Calculated properties

Formula & Symmetry & Case & Theory & Remark & Result & experiment \\
\hline
Co₃Nb₄Pt₃Ru₂ & R-3m & 2 + 2 superlattice & TASK & - & density of states within about 0.4 eV of the Fermi energy 0.958 states/eV per atom; spin polarisation of the electronic states near the Fermi level -12.09 %; max. atomic spin moment ms 1.900 Bohr magnetons & - \\
BaNiS₃ & P6₃/mmc & - & PBEsol & doubtful: the average over energy may be far from the value at the Fermi level itself, and can even change the other way & density of states within about 0.4 eV of the Fermi energy 0.511 states/eV per atom & - \\
CoFeNi₂ & P4/mmm & - & LDA & - & density of states within about 0.4 eV of the Fermi energy 0.999 states/eV per atom; spin polarisation of the electronic states near the Fermi level -35.19 %; max. atomic spin moment ms 2.596 Bohr magnetons & - \\
Cr2Mn3In & P4/mmm & - & PBEsol & - & density of states within about 0.4 eV of the Fermi energy 1.045 states/eV per atom & - \\
Cu₄GeS₂SnTe₄ & Pmm2 & 1 + 1 superlattice & r2SCAN & - & density of states within about 0.4 eV of the Fermi energy 0.272 states/eV per atom & - \\
CoLa₂Ni & P-6m2 & 2 + 2 superlattice & PBEsol & doubtful & density of states within about 0.4 eV of the Fermi energy 0.881 states/eV per atom & - \\
AuCdPd₄W₂ & R-3m & 1 + 1 superlattice & r2SCAN & - & density of states within about 0.4 eV of the Fermi energy 0.702 states/eV per atom & - \\
Co₆TaTi & I4mm & 1 + 1 superlattice & LDA & - & density of states within about 0.4 eV of the Fermi energy 1.384 states/eV per atom; spin polarisation of the electronic states near the Fermi level -5.48 %; max. atomic spin moment ms 0.249 Bohr magnetons & - \\
BPd₂ & I4/mcm & - & r2SCAN+rVV10 & - & density of states within about 0.4 eV of the Fermi energy 0.363 states/eV per atom & - \\
FeMnNi₄Si₂ & P4/mmm & - & mBEEF & - & density of states within about 0.4 eV of the Fermi energy 0.525 states/eV per atom; spin polarisation of the electronic states near the Fermi level -30.87 %; max. atomic spin moment ms 3.568 Bohr magnetons & - \\
AuNi₄Sc & F-43m & - & PBEsol & - & density of states within about 0.4 eV of the Fermi energy 1.131 states/eV per atom & - \\
ZrTa3Al2 & Fmm2 & - & LAK & - & density of states within about 0.4 eV of the Fermi energy 0.475 states/eV per atom & - \\
AlB2-type B₂W & P6/mmm & - & PBEsol & - & density of states within about 0.4 eV of the Fermi energy 0.436 states/eV per atom & - \\
InZr₃ & Pm-3n & - & LDA & - & density of states within about 0.4 eV of the Fermi energy 1.169 states/eV per atom & - \\
Ag₃Cu₃Pt₂ & R-3m & 2 + 2 superlattice & PBEsol & - & density of states within about 0.4 eV of the Fermi energy 0.405 states/eV per atom & - \\
Al₂MnPd & P4/mmm & - & BEEF-vdW & - & density of states within about 0.4 eV of the Fermi energy 0.482 states/eV per atom; spin polarisation of the electronic states near the Fermi level -30.57 %; max. atomic spin moment ms 2.188 Bohr magnetons & - \\
Cu₂MoNi₃Pd₂ & Pmm2 & 1 + 1 superlattice & BLYP & - & density of states within about 0.4 eV of the Fermi energy 1.030 states/eV per atom & - \\
FeNbNi₂ & P4/mmm & - & SCAN & - & density of states within about 0.4 eV of the Fermi energy 0.586 states/eV per atom; spin polarisation of the electronic states near the Fermi level -70.48 %; max. atomic spin moment ms 1.803 Bohr magnetons & - \\
AgTi₂Zr₂ & Cmmm & 1 + 1 superlattice & r2SCAN+D3(BJ) & - & density of states within about 0.4 eV of the Fermi energy 1.044 states/eV per atom & - \\
Al₂NbPd₄Ti & P-3m1 & 2 + 2 superlattice & r2SCAN & - & density of states within about 0.4 eV of the Fermi energy 0.552 states/eV per atom & - \\
Ta₂W & P4/mmm & - & r2SCAN & - & density of states within about 0.4 eV of the Fermi energy 0.900 states/eV per atom & - \\
fct CoPt & - & - & mBEEF & - & density of states within about 0.4 eV of the Fermi energy 0.812 states/eV per atom; spin polarisation of the electronic states near the Fermi level -58.20 %; max. atomic spin moment ms 2.140 Bohr magnetons & ordered moment 1.7 μB (for Co, on a powder) \\
NOTi₄Zn₂ & Amm2 & 1 + 1 superlattice & SG4 & - & density of states within about 0.4 eV of the Fermi energy 0.602 states/eV per atom & - \\
Co₈MoPt₂W & P-4m2 & 1 + 1 superlattice & r2SCAN+rVV10 & doubtful & density of states within about 0.4 eV of the Fermi energy 0.895 states/eV per atom; spin polarisation of the electronic states near the Fermi level -46.39 %; max. atomic spin moment ms 1.826 Bohr magnetons & - \\